Ta2VRe2 (I4/mmm); GGA-PBEsol; square-wire resistivity ρ (w = 8 nm, T = 300 K, SOC included): 21.8 μΩ-cm
Sc2Ni2GeTe(101) surface (I-42d, No. 122), spin polarisation off; r²SCAN; E_vac − E_VBM: 3.66 eV
Rb3NiO2(O2) (C2/m); r²SCAN+U; ρ_calc: 3.87 g/cm³; E_hull (compound itself excluded from the hull): 43 meV/atom
Ca2Mg(CO3)3 (C222_1, No. 20); r²SCAN; ρ_calc: 2.71 g/cm³; energy of cohesion: 5.94 eV/atom
CaSn6Os2F6 (Fm-3m, No. 225); r²SCAN; ρ_calc: 7.26 g/cm³; E_hull (compound itself excluded from the hull): 94 meV/atom; energy of cohesion: 4.56 eV/atom
Pt2Ga(100) surface (Fm-3m, No. 225); r²SCAN; surface energy γ: 1.70 J m-2
ZnSn2TeO8 (C2/m, No. 12); SCAN; formation energy from the elements: -1.53 eV/atom
YTiTaO6 (P21/c), (11-1) surface; r²SCAN; surface energy γ: 1.31 J m-2
Ca2FeOsO6 (P2_1, No. 4); r²SCAN+U; ρ_calc: 6.13 g/cm³; E_hull (compound itself excluded from the hull): 15 meV/atom
LaZnGa2AlP4O (R3m); HSE; theoretical bandgap energy: 1.84 eV
Zn2Pt2SnO8 (P-1, No. 2), spin polarisation off; r²SCAN; ρ_calc: 8.16 g/cm³; energy of cohesion: 4.28 eV/atom
GaCr(BO3)2 (R-3, No. 148), temperature: 300; HSE (remark: without scattering by spins); largest principal value of the lattice thermal conductivity tensor at 300 K (HSE06, phonon BTE): 23.16 W m-1 K-1; directionally averaged lattice thermal conductivity κL of the isotopically pure crystal at 300 K from the HSE06 phonon BTE: 22.82 W m-1 K-1; lattice thermal conductivity κa at 300 K (Boltzmann transport, HSE06 hybrid functional): 23.16 W m-1 K-1; b-axis lattice thermal conductivity at 300 K (HSE06, phonon BTE): 23.16 W m-1 K-1; BTE-predicted c-direction phonon thermal conductivity κph at 300 K in HSE06: 20.83 W m-1 K-1
BiInO2 (Cmcm, No. 63); r²SCAN+rVV10; formation energy from the elements: -1.27 eV/atom
Re6CN (P-6m2, No. 187); r²SCAN, with independent particles; film k at 365 nm: 3.01; film refractive index at 365 nm: 2.94
Ta4C3N(100) surface (Pm-3m, No. 221); r²SCAN; surface energy γ: 1.57 J m-2
CuPd3O4 (Pmna, No. 53), temperature: 300; r²SCAN+rVV10 (remark: without scattering by spins); lattice thermal conductivity along the most conductive direction at 300 K (BTE, r2SCAN): 59.94 W m-1 K-1; κL (avg., isotopically pure, 300 K, r2SCAN-BTE): 62.09 W m-1 K-1; BTE-calculated LTC along the a axis at 300 K using r2SCAN: 58.73 W m-1 K-1; r2SCAN lattice thermal conductivity κL in the b direction at 300 K from the phonon Boltzmann equation: 52.38 W m-1 K-1; r2SCAN BTE lattice thermal conductivity along c at 300 K: 59.94 W m-1 K-1
TiMoS4 (P-3m1, No. 164), temperature: 300, bands: hse06, doping: 20; Boltzmann transport at a constant relaxation time (r²SCAN's bands fitted to HSE06's, with spin-orbit coupling); n-type Seebeck coefficient S (CRTA, n = 10²⁰ cm⁻³, T = 300 K): -64 μV/K; transport effective mass of electrons for n = 10²⁰ cm⁻³ at 300 K: 0.53 m_0; complexity factor (n-type, 10²⁰ carriers/cm³, 300 K): 3.7; S (p-type, 10²⁰ cm⁻³, 300 K, constant τ): 52 μV/K; p-type conductivity mass at 300 K and a doping level of 10²⁰ cm⁻³: 0.36 m_0; complexity factor (p-type, 10²⁰ carriers/cm³, 300 K): 2.0
Li6Zn2In4Ga8Se12S5 (P3m1, No. 156); r²SCAN with independent particles and HSE06's gap, at long wavelengths; Δn(ω→0) in the IPA: 0.020; long-wavelength refractive index (IPA): 2.57
C14 Laves phase ScTc2 (P63/mmc); isotropic Eliashberg theory in PBEsol; isotropic Migdal–Eliashberg critical temperature: 18.8 K [expt.: superconducting temperature 10.9 K]
ZnGa2SnN4 (Pc, No. 7); r²SCANh; average volume per atom: 12.3 Å³/atom
ZrNbN2(10-14) surface (R-3m, No. 166); r²SCAN; surface energy γ: 1.38 J m-2
α-silver aluminate; r²SCAN+rVV10; formation energy from the elements: -2.24 eV/atom
LiLaMg2 (F-43m, No. 216); r²SCAN; shear modulus of elasticity: 21 GPa; E: 53 GPa
FeCu (P4/mmm), (101) surface; r²SCAN; surface energy γ: 1.94 J m-2